formula  space group  functional  volume [Å³/atom]  experiment
La2CuGa10  No. 139  DFT-r2SCAN  19.3  -
Tl3Bi3US8  No. 166  r2SCAN+rVV10  28.3  -
Mg2PtGa8  P4/mmm  DFT-r2SCAN  17.7  -
Ba8RhN2  No. 12  r2SCAN+rVV10  49.0  -
CaMgIn  No. 194  DFT-r2SCAN  26.9  -
C15H11Br2CuN2O  No. 2  r2SCAN+rVV10  11.1  -
Ta2V3Al  No. 166  DFT-r2SCAN  15.1  -
C16H26NiO2S4  No. 2  r2SCAN+rVV10  9.5  -
ordered Mg1.5Zn2.5Ga3  No. 59  DFT-r2SCAN  17.0  -
CaLa3Ru  No. 221  DFT-r2SCAN  36.2  -
BaCuZn  No. 194  DFT-r2SCAN  26.4  -
MnCu7  No. 225  DFT-r2SCAN  11.9  -
Zn2Mn(AsO4)2  No. 2  r2SCAN+U  12.4  -
La2TaN3  C2/c  DFT-r2SCAN  16.6  -
Li4La3Ge4  No. 71  DFT-r2SCAN  21.5  volume = 21.33 Å³/atom (200 K, diffraction)
Y5Au2Si2  No. 64  DFT-r2SCAN  24.2  -
YCo4In6  No. 5  DFT-r2SCAN  19.6  -
Pt9In2Sb  P4/mmm  DFT-r2SCAN  16.3  -
HfTi2Sn  No. 63  DFT-r2SCAN  19.2  -
Zr6FeIn2  No. 189  DFT-r2SCAN  21.7  -
Y3RuAl3  C2/m  DFT-r2SCAN  22.8  -
SiO2  C222  DFT-r2SCAN  17.4  volume = 17.31 Å³/atom (diffraction)
Cu7Zn2  No. 189  DFT-r2SCAN  11.9  -
Fe2NiPt9  P4/mmm  DFT-r2SCAN  14.5  -